First-principles data

TiFeCoIn [F$\bar{4}$3m], lattice parameters set to TiFeCoAl values
functional: PBEsol
total magnetic moment per atom: 0.00 Bohr magnetons per atom

TiMnFePt [F$\bar{4}$3m], (001) plane strained biaxially by +1.5%
functional: PBEsol+DMFT
computed E$_{g}$: 0.00 eV

CoNi2Ag3Pt6 [Pm]
functional: SevenNet-0 (machine-learned potential)
lowest optical phonon frequency at Γ (imaginary shown as negative): 41.33 cm^-1

Mg$_{4}$Pt$_{2}$PdZn [R$\bar{3}$m]
functional: HSE06
computed E$_{g}$: 0.00 eV

IrNiSi [P4/nmm]
functional: PBEsol
E$_{form}$: -0.51 eV/atom

CaZn$_{3}$Se$_{3}$Te [R3m]
functional: PBEsol
D$_{calc}$: 4.704 g/cm^3
average distance from each atom to its closest neighbor: 2.497 Å
a-axis length: 4.166 Å
lattice parameter c: 42.32 Å
avg. NN distance at the Ca site (4 neighbors): 2.812 Å

HgTl$_{2}$PbBr$_{4}$ [C2/m]
functional: r²SCAN
harmonic mean of the directional hole effective masses: 0.545 m₀

Mg$_{2}$ZnBN$_{3}$ [P6$_{3}$/mmc], (0001) plane strained biaxially by -1.5%
functional: PBEsol
m$_{e}$*: 0.22 m₀

ordered SnAs$_{0.25}$P$_{0.75}$ [Pm$\bar{3}$m]
functional: PBEsol
lowest optical phonon frequency at Γ (imaginary shown as negative): 52.60 cm^-1

Ru$_{4}$Al$_{5}$Ge [Cmmm]
functional: r²SCAN
volume per atom: 13.5 A^3/atom

La2InTe [P2/m]
functional: PBEsol
volume per atom: 33.1 A^3/atom

Mg2Y3 [P4/mmm]
functional: PBEsol
remark: without LO-TO splitting
highest-frequency Γ mode without LO–TO splitting: 230 cm^-1

ZnCdGe$_{2}$As$_{4}$ [P1]
functional: LDA
remark: doubtful: it includes the strain energy of another functional's geometry
E$_{form}$: -0.04 eV/atom

CdPd5Zn2 [P4/mmm]
functional: PBEsol
computed E$_{g}$: 0.00 eV

U2CoC2 [I4/mmm]
functional: LDA
remark: without LO-TO splitting
highest-frequency Γ mode without LO–TO splitting: 710 cm^-1

Fe3NiN4 [P-43m]
functional: RPA@PBEsol
remark: doubtful: it includes the strain energy of another functional's geometry
E$_{form}$: 0.18 eV/atom

Mg5HgS4Se2 [P3m1], -4.5% biaxial strain in the (11-20) plane, other dimensions held
functional: r²SCAN
photon energy at which the absorption coefficient reaches 10 μm⁻¹: 3.850 eV
589 nm reflectivity: 17.06 %
real refractive index (589 nm): 2.380
extinction coefficient at 589 nm: 0.234
real refractive index (193 nm): 3.031
extinction coefficient at 193 nm: 1.387

UReB$_{3}$ [P6$_{3}$/mmc], uniaxial strain ε = +0.8% along [11$\bar{2}$0]
functional: r²SCAN
a-axis length: 5.066 Å
lattice parameter c: 5.089 Å
D$_{calc}$: 13.35 g/cm^3
average distance from each atom to its closest neighbor: 2.012 Å
distance from boron to the closest atom in its first coordination shell: 1.726 Å
maximum first-shell bond length around boron: 1.731 Å
experiment: unstrained UReB3 (P63/mmc): a = 5.083, c = 5.095 Å (diffraction)

RbFeSe$_{2}$ [C2/c]
functional: rMGGAC
maximum local spin moment: 3.464 μ_B
experiment: ordered moment = 2.66 μB (for Fe, moment perpendicular to chain)

C$_{10}$H$_{10}$Cl$_{2}$HgN$_{6}$O$_{2}$ [P$\bar{1}$]
functional: evGW@r2SCAN
computed E$_{g}$: 5.96 eV

Ba-Sr-Ir-Zn compound BaSrIrZn6 [P3m1]
functional: r²SCAN
elastic constant C$_{33}$: 80.50 GPa
elastic constant C$_{44}$: 22.03 GPa
VRH Poisson's ratio: 0.310
aggregate compressional wave velocity V$_{P}$: 2.874 km/s
isotropic aggregate V$_{S}$: 1.509 km/s
θ$_{D}$ from elastic constants: 182.4 K

B$_{2}$Al$_{4}$As$_{5}$P [P3m1]
functional: PBEsol
remark: without LO-TO splitting
highest-frequency Γ mode without LO–TO splitting: 673 cm^-1

Zr3VGa2C2 [P-3m1]
functional: PET-OMat-S (machine-learned potential)
elastic constant C$_{44}$: 85.98 GPa
VRH Poisson's ratio: 0.231
aggregate compressional wave velocity V$_{P}$: 6.023 km/s
isotropic aggregate V$_{S}$: 3.562 km/s
θ$_{D}$ from elastic constants: 467.7 K

Nb$_{2}$Se$_{3}$ [P2$_{1}$/m], strained +3% in shear between [001] and [010]
functional: PET-OMAD-S (machine-learned potential)
strain energy E$_{s}$: 2.014 meV atom⁻¹
shear stress component: 1.106 GPa

AlB2-type CrB$_{2}$ [P6/mmm]
functional: PBEsol
average DOS within approximately ±0.2 eV of the Fermi level: 0.865 states/eV per atom
mean Fermi velocity ⟨v$_{F}$⟩: 2.686 10⁵ m/s
electron spin polarization in an energy window around E$_{F}$: 56.85 %
maximum local spin moment: 0.556 μ_B
magnetocrystalline anisotropy per atom (positive favours an easy axis over an easy plane): 0.019 meV atom⁻¹
MAE density (easy axis if positive): 0.416 MJ/m³
experiment: ordered moment = 0.5 μB (for Cr, in a cycloidal order, by neutron scattering, on a very thin sample)

MgBeGe2P4 [I-4]
functional: r²SCAN
elastic constant C$_{13}$: 58.86 GPa
elastic constant C$_{33}$: 129.6 GPa
elastic constant C$_{44}$: 61.67 GPa
VRH Poisson's ratio: 0.251
aggregate compressional wave velocity V$_{P}$: 6.739 km/s
isotropic aggregate V$_{S}$: 3.884 km/s

SiCl3 [R-3], at 1.5 GPa
functional: HSE06+D3
computed minimum direct band gap: 6.468 eV
optical transition energy (median): 11.23 eV

Cd2InSbO6 [R3], on the lattice of Mg2InSbO6
functional: r²SCAN
bulk modulus B$_{0}$: 289 GPa

CsBH$_{2}$F$_{2}$ [Imm2]
functional: PBEsol
volume per atom: 17.0 A^3/atom

CaRhAs [P2$_{1}$3], pressurized to 6 GPa
functional: SCAN
computed E$_{g}$: 0.00 eV

ZrS$_{3}$ [Cmcm]
functional: GFN1-xTB (tight binding)
remark: doubtful: it relaxed to a cell whose proportions differ from the given one's by over 8%
volume per atom: 19.1 A^3/atom

Nb$_{2}$C [P$\bar{3}$m1]
functional: PBEsol
remark: doubtful
mean Fermi velocity ⟨v$_{F}$⟩: 2.847 10⁵ m/s